{"formula": "GeSb2Te4", "case": "sheet, -1% in-plane uniaxial strain perpendicular to the shortest lattice vector", "xc": "rSCAN", "remark": "doubtful", "IP [eV]": 4.7}
{"formula": "Mg10AlAs", "sg": "Amm2", "xc": "MS2", "density of states within about 0.4 eV of the Fermi energy [states/eV per atom]": 0.368}
{"formula": "GeSi2P4", "sg": "P21/m", "case": "+1.2% biaxial strain in the (100) plane", "xc": "DFT-PBEsol", "unit-cell parameter a [angstrom]": 9.575, "lattice parameter b [angstrom]": 3.760, "lattice parameter c [angstrom]": 9.944, "ρ [g cm⁻³]": 2.705, "average nearest-neighbor distance ⟨dNN⟩ [angstrom]": 2.268, "shortest P nearest-neighbour distance [angstrom]": 2.230}
{"formula": "Sc3AlGe", "sg": "Pm-3m, No. 221", "xc": "DFT (LDA)", "G_VRH [GPa]": 41.89, "aggregate Young's modulus Y (VRH) [GPa]": 104.6, "elastic tensor component C11 [GPa]": 191.6, "elastic tensor component C12 [GPa]": 8.22, "elastic tensor component C44 [GPa]": 23.26, "Poisson's ratio νH in the Hill approximation": 0.249}
{"formula": "GaAlO3", "sg": "Cm, No. 8", "xc": "MS2", "theoretical band-gap energy [eV]": 3.4, "measured": "GaAlO3 (alloy, R-3c): band gap 6.45 eV (film, XPS energy-loss onset)"}
{"formula": "Hg2SeTe", "sg": "P3m1, No. 156", "case": "+1% [11-20] uniaxial strain", "xc": "Stillinger-Weber (force field)", "E_strain [meV atom⁻¹]": 0.434, "uniaxial stress (+ tensile, − compressive) [GPa]": 0.474}
{"formula": "MnFe2Co2Ni7", "sg": "Pmmm, No. 47", "case": "biaxial ε∥ = -2%, (001) plane", "xc": "DFT-PBE", "cell volume per atom [Å3/atom]": 11}
{"formula": "Cs4InNbBr12", "sg": "R-3m", "case": "+0.8% uniaxial strain along [11-20]", "xc": "DFT-PBE", "lattice parameter c [angstrom]": 39.17, "ρ [g cm⁻³]": 3.878, "average nearest-neighbor distance ⟨dNN⟩ [angstrom]": 2.865, "shortest Br nearest-neighbour distance [angstrom]": 2.545, "longest Br–neighbour distance in the first coordination sphere [angstrom]": 2.735, "mean lateral strain ε_lat [%]": -0.236}
{"formula": "Mg3SeTe2", "sg": "P63mc, No. 186", "xc": "SevenNet-l3i5 (machine-learned potential)", "wavenumber of the lowest-lying optical phonon at the Brillouin zone centre (negative if imaginary) [cm⁻¹]": 24.67}
{"formula": "Si5C4Ge", "sg": "R3m, No. 160", "case": "under 7.5 GPa", "xc": "GFN1-xTB (tight binding)", "cell volume per atom [Å3/atom]": 13}
{"formula": "ε-InSe", "sg": "P-6m2", "xc": "PBEsol+D3", "theoretical smallest direct gap [eV]": 0.247, "measured": "band gap 1.31 eV (4 K, near-band-edge photoluminescence peak)"}
{"formula": "forsterite (Mg2SiO4)", "sg": "Pnma", "case": "at 1.5 GPa", "xc": "DFT-PBEsol", "longest Mg–neighbour distance in the first coordination sphere [angstrom]": 2.197, "relative volume variation [%]": -1.156}